1. TaMoN (Cm, No. 8): PBEsol (remark: doubtful: it relaxed to a cell whose proportions differ from the given one's by over 8%) ΔEf -0.60 eV atom⁻¹
2. Mg2SeTe (P3m1): r2SCAN+SOC (remark: doubtful: it includes the strain energy of another functional's geometry) ΔEf -1.23 eV atom⁻¹
3. CoNiCu (P4mm, No. 99): SCAN+rVV10 (remark: doubtful: it includes the strain energy of another functional's geometry) ΔEf 0.08 eV atom⁻¹
4. Ba₂Sr₂Ga₁₂Al₃In (I4mm, No. 107): r2SCAN ΔEf -0.44 eV atom⁻¹
5. Ca2AuGa (Amm2): PET-OMAD-S (machine-learned potential) ΔEf -0.60 eV atom⁻¹
6. CsTlK₂S₂ (Pmn2₁, No. 31): PBEsol ΔEf -0.89 eV atom⁻¹
7. HfTiZnGa (I4̄m2, No. 119): LDA (remark: doubtful: it includes the strain energy of another functional's geometry) ΔEf -0.36 eV atom⁻¹
8. Ru₂Pt₃ (R3̄m, No. 166): r2SCAN ΔEf -0.01 eV atom⁻¹
9. SrNi₄In₂ (I4/mcm, No. 140): SevenNet-0 (machine-learned potential) ΔEf -0.21 eV atom⁻¹
10. V₃WAl₂C₂ (P3m1, No. 156): SOGGA (remark: doubtful: it includes the strain energy of another functional's geometry) ΔEf -0.46 eV atom⁻¹
11. Cs4KH5 (R-3m): PBEsol ΔEf -0.19 eV atom⁻¹
12. MgTl₂SiTe₃Se (Cm, No. 8): r2SCAN ΔEf -0.56 eV atom⁻¹
13. TaGeSb (P4/nmm, No. 129): LDA (remark: doubtful: it includes the strain energy of another functional's geometry) ΔEf -0.26 eV atom⁻¹
14. FePd₃ (I4/mmm, No. 139): PBEsol ΔEf -0.08 eV atom⁻¹; vs experiment: FePd3 (Pm-3m): formation enthalpy = -63.99 kJ/mol (high-temperature direct synthesis calorimetry)
15. SnPO₃F (P2₁/c, No. 14): r2SCAN+rVV10 ΔEf -2.28 eV atom⁻¹
16. Rh5Cu (P4/mmm): PET-OMat-S (machine-learned potential) ΔEf 0.03 eV atom⁻¹
17. La₂PtAl (R3m, No. 160): optPBE-vdW (remark: doubtful: it includes the strain energy of another functional's geometry) ΔEf -0.74 eV atom⁻¹
18. Nb₃TaVN₅ (Cm, No. 8): AM05 (remark: doubtful: it includes the strain energy of another functional's geometry) ΔEf -1.23 eV atom⁻¹
19. WHfTe₄ (Cm, No. 8): r2SCAN+rVV10 ΔEf -0.36 eV atom⁻¹
20. ScURe₄ (P6₃mc, No. 186): PBEsol ΔEf -0.02 eV atom⁻¹
21. SrBe₂N₂ (I4/mcm, No. 140): SevenNet-0 (machine-learned potential) ΔEf -1.11 eV atom⁻¹
22. Co₃Ru₃Ni₂Cu₆ (Amm2, No. 38): r2SCAN (remark: doubtful: it relaxed to a cell whose proportions differ from the given one's by over 8%) ΔEf 0.16 eV atom⁻¹
23. BaSr₄Au₂O₈ (I4/mmm, No. 139): SevenNet-l3i5+D3(BJ) (machine-learned potential) ΔEf -2.06 eV atom⁻¹
24. CaAuZn₃ (Cmcm, No. 63): r2SCAN+D3(BJ)-ATM+SOC (remark: doubtful: it includes the strain energy of another functional's geometry) ΔEf -0.41 eV atom⁻¹